Calculated properties

- NiAg<sub>2</sub>Hg intermetallic in No. 12, +0.8% isotropic strain within the (100) plane: GGA-PBE calculated band gap 0.00 eV
- Sn<sub>2</sub>HfS<sub>6</sub> (tin hafnium sulfide) in No. 164, (0001)-plane biaxial strain: -3%, cell clamped out of plane: GGA-PBEsol calculated band gap 0.77 eV
- lead(II) oxide (PbO) in No. 129: HSE calculated band gap 1.98 eV [experimental value: band gap 1.9 eV (tetragonal, indirect)]
- RuAs<sub>4</sub> (ruthenium arsenide) in No. 2: HSE calculated band gap 1.10 eV
- ordered Mg<sub>0.5</sub>Zn<sub>0.5</sub>O in No. 156, P3m1 atomic arrangement with 38% mixed pairs: HSE06@PBE calculated band gap 3.27 eV [experimental value: Mg0.5Zn0.5O (alloy, P63mc): band gap 4.5 eV (film)]
- GaBNAs in No. 156: PW91 calculated band gap 0.00 eV
- HfTaNb<sub>2</sub>N<sub>4</sub> (hafnium tantalum niobium nitride) in No. 156, constrained to the TiTaNb<sub>2</sub>N<sub>4</sub> lattice: r²SCAN calculated band gap 0.00 eV
- Hg<sub>2</sub>ZnTe<sub>3</sub> (mercury zinc telluride) in No. 44, under uniaxial strain of -0.75% in the [100] direction: GGA-PBE calculated band gap 0.00 eV
- YScBN<sub>3</sub> in No. 12: r²SCAN calculated band gap 0.69 eV
- silica (SiO<sub>2</sub>) in No. 141, (100)-plane biaxial strain: +4.5%, cell clamped out of plane: GGA-PBEsol calculated band gap 4.86 eV [experimental value: unstrained SiO2 (phase not stated): band gap 9.0 eV (indirect)]
- ordered Hf<sub>0.5</sub>Zr<sub>0.5</sub>O<sub>2</sub> in No. 115, +0.5% isotropic strain within the (001) plane: HSE06@PBE calculated band gap 6.22 eV
- KSrZrNbO6 in P4/nmm: mBJ calculated band gap 1.85 eV
- In<sub>2</sub>PN in No. 160: r²SCAN calculated band gap 0.00 eV
- Zr2S3Se in P3m1: vdW-DF-C09 calculated band gap 0.43 eV
- anatase titanium dioxide in No. 141, under uniaxial strain of +2% in the [110] direction: GW (G₀W₀@PBEsol) calculated band gap 3.62 eV [experimental value: unstrained TiO2 (anatase, I41/amd): band gap 3.2 eV]
- zirconium disulfide (ZrS<sub>2</sub>) in No. 164: HSE calculated band gap 1.42 eV [experimental value: band gap 1.78 eV (single crystal, optical absorption)]
- Sr<sub>2</sub>ZrSnO<sub>6</sub> (strontium zirconium tin oxide) in No. 87, (110)-plane biaxial strain: +2%, cell clamped out of plane: GGA-PBEsol calculated band gap 3.81 eV
- GeTi<sub>3</sub>O<sub>8</sub> in No. 149, under uniaxial strain of -3% in the [0001] direction: GFN1-xTB (tight binding) calculated band gap 3.24 eV
- Mg2Sn3O8 in C2/m: HSE06@PBE calculated band gap 4.05 eV
- ordered Sc<sub>0.5</sub>In<sub>0.5</sub>N in No. 8: GGA-PBE calculated band gap 1.46 eV
- TiSnS<sub>2</sub>Se<sub>2</sub> in No. 6, constrained to the HfSnS<sub>2</sub>Se<sub>2</sub> lattice: PBE+D3(BJ) calculated band gap 0.00 eV
- TiW<sub>5</sub>N<sub>6</sub> (titanium tungsten nitride) in No. 162: r²SCAN calculated band gap 0.00 eV
- Cd2Zn3S3Se2 in R3m, +1.5% uniaxial strain along [0001]: mBJ calculated band gap 2.62 eV
- Pd<sub>2</sub>Au intermetallic in No. 63: optB88-vdW calculated band gap 0.00 eV
- lithium orthotitanate (Li<sub>4</sub>TiO<sub>4</sub>) in No. 63, shear strain of +2.25% between the [001] and [010] directions: LDA calculated band gap 4.64 eV
- BiSc2Ga3N6 in P3m1: GGA-PBEsol calculated band gap 0.56 eV
- LaZn<sub>2</sub> intermetallic in No. 191: PBE+D3 calculated band gap 0.00 eV
- ordered In<sub>0.5</sub>GaAl<sub>0.5</sub>O<sub>3</sub> in No. 146, R3 atomic arrangement with 77% mixed pairs: GGA-PBEsol calculated band gap 2.25 eV
- hexagonal tungsten disulfide, +1.5% isotropic strain within the (0001) plane: HSE06@PBE calculated band gap 1.40 eV [experimental value: unstrained WS2 (P63/mmc): band gap 1.4 eV (indirect, bulk)]
- Si<sub>3</sub>Ge<sub>2</sub>Sn in No. 156, -0.5% isotropic strain within the (0001) plane: GW (G₀W₀@PBE) calculated band gap 0.59 eV
- GeZr<sub>2</sub>O<sub>6</sub> in No. 5: PBE+U calculated band gap 4.21 eV
- Li<sub>6</sub>NBr<sub>3</sub> in No. 225, at 8 GPa: HSE06@PBE calculated band gap 3.72 eV